Calculated properties

Task: estimate the GGA-PBEsol result for HfTiTa2O8 (space group I4/mmm, tetragonal).
Answer: maximum site-projected spin moment 0.884 μ_B

Task: estimate the PET-MAD-S 1.6 (machine-learned potential) result for CsGeI3 (space group P4/mbm, tetragonal) (remark: doubtful).
Answer: volume 42 Å3/atom
In experiments on CsGeI3 (R3m), the volume is 42.79 Å³/atom (293 K, diffraction).

Task: estimate the GGA-PBEsol result for a (0 0 1)-oriented GeSiN2O surface (space group P2_1, monoclinic) (slab thickness = 14.4 Å).
Answer: nearest-neighbor distance averaged over all atoms 1.700 Å, height difference between the highest and lowest nuclei in the film 12.78 Å and separation of the closest pair of atoms 1.636 Å

Q: What does DFT-LDA give for a (1 0 0)-oriented ordered Hf0.2Zr0.8O2 surface (space group I4/m, tetragonal) (slab thickness = 8.0 Å)?
A: The computed bandgap is 0.8 eV.

Q: What does r2SCAN meta-GGA give for an ultrathin sheet of TiSe2?
A: The electron work function is 5.4 eV.

Q: What does r2SCAN meta-GGA give for Pt2Ni2Cd3Sn3 (space group Pm, monoclinic)?
A: The heat of formation is -0.3 eV atom⁻¹.

Q: What does GGA-PBE give for a (11-20)-oriented Ge5Si2C surface (space group P3m1, trigonal) (slab thickness = 7.5 Å)?
A: The IP is 4.6 eV.

Task: estimate the r2SCAN+rVV10 result for Sc2Ge2Te5 (space group P-3m1, trigonal).
Answer: length of lattice vector a 4.169 Å and lattice constant c 17.09 Å